Computed values

crystal & symmetry & case & method & remark & result & measured \\
\hline
CuInTe2 & I-42d & -0.75% uniaxial strain along [001] & PBEsol & doubtful: the gap is so narrow that the bands may be crossed or inverted & theoretical band gap 0.07 eV & unstrained CuInTe2 (I-42d): band gap = 1.0 eV \\
Ge3O4 & Pbam & - & PBEsol & - & elastic Debye temperature 356.4 K & - \\
ordered Al0.5Ga0.5N & P3m1 & P3m1-type order, 12% pairs of dissimilar atoms & r2SCAN & - & density 4.745 g/cm³; mean distance to the nearest neighbour 1.910 Å; lattice constant a 3.147 Å; lattice constant c 20.36 Å & - \\
SrAg4 & I4/mmm & -0.8% (100) biaxial strain & PBEsol & - & density of states within about 0.2 eV of the Fermi level 0.363 states/eV per atom; energy relative to the unstrained cell 0.228 meV/atom; mean in-plane stress, positive in tension -0.312 GPa & - \\
Sc3Ga2Al2N7 & R3m & +2.4% [11-20] uniaxial strain & PBEsol & doubtful & electron effective mass 0.40 m_e & - \\
VRuCoGa & P4mm & - & r²SCAN+SOC & - & theoretical band gap 0.00 eV & - \\
rhenium hexachloride & P-31m & - & r2SCAN & - & magnetic moment 0.14 μB/atom & - \\
face-centered cubic palladium & - & - & MEAM (force field) & - & volume 14.7 Å³/atom & volume = 14.71 Å³/atom (diffraction) \\
Mg2RuFeO6 & R3 & R3-type order, 77% pairs of dissimilar atoms & r2SCAN & doubtful & largest spin moment on one atom 4.034 μB & - \\
ZrZnSnAl & Pmmm & - & PBEsol & - & bulk modulus 99 GPa & - \\
Ni2AgSn & Ama2 & under 8 GPa pressure & r2SCAN & - & lattice constant a 4.348 Å; lattice constant b 9.552 Å; lattice constant c 5.329 Å; density 10.32 g/cm³; mean distance to the nearest neighbour 2.564 Å; shortest distance from Sn to its first shell of neighbours 2.559 Å & - \\
TiIrCuIn & F-43m & +1.6% (111) biaxial strain & LDA & - & density of states within about 0.2 eV of the Fermi level 0.835 states/eV per atom; mean Fermi velocity 2.888 10⁵ m/s; energy relative to the unstrained cell 5.981 meV/atom; mean in-plane stress, positive in tension 4.519 GPa & - \\
Ag3HgSe2 & R32 & - & SevenNet-l3i5 (machine-learned potential) & doubtful: it relaxed to a cell whose proportions differ from the given one's by over 8% & shear modulus (Hill average) 4.44 GPa; Young's modulus (Hill average) 12.92 GPa; elastic constant C11 51.27 GPa; elastic constant C12 36.41 GPa; elastic constant C13 48.19 GPa; elastic constant C33 96.26 GPa & - \\
Be2Cd3SSe4 & Imm2 & - & PET-MAD-S 1.6+D3(BJ) (machine-learned potential) & - & lowest optical phonon at the zone centre (negative if imaginary) 41.13 cm⁻¹ & - \\
BaPdGa & P21/c & - & HSE06 & - & theoretical band gap 0.00 eV & - \\
naphthalene (C10H8) & - & - & HSE06+D3(BJ) & - & theoretical smallest direct gap 4.014 eV & band gap = 5.0 eV (lower end of the quoted range of measured gaps) \\